Simulation summary

DFT-PBE gives Bi2CoAlO6 (space group P4/mmm, no. 123) a volume of 11 Å³/atom. PET-OMat-S (machine-learned potential) predicts that PtNiGe2 (space group Pmc2_1, no. 26) (+1.2% [010] uniaxial strain) has a volume of 15 Å³/atom. DFT-PBEsol gives Nb2TiRe (space group P2/m, no. 10) ((001)-plane biaxial strain: +2.4%) a volume of 17 Å³/atom. Measurements on AgInS2 (I-42d) find a volume of 24.16 Å³/atom (diffraction). DFT-PBEsol gives chalcopyrite AgInS2 a volume of 24 Å³/atom. Measurements on WC (P-6m2) find a volume of 10.38 Å³/atom (300 K, diffraction). LAK gives hexagonal WC a volume of 11 Å³/atom. GFN1-xTB (tight binding) predicts that In2PAs (space group Cm) has a volume of 27 Å³/atom. DFT-r2SCAN gives PbTaO3 (space group Pm-3m, no. 221) (at 20 gigapascals) a volume of 12 Å³/atom. DFT-PBE gives Ta2V2Rh3Pd9 (space group P-6m2, no. 187) a volume of 15 Å³/atom.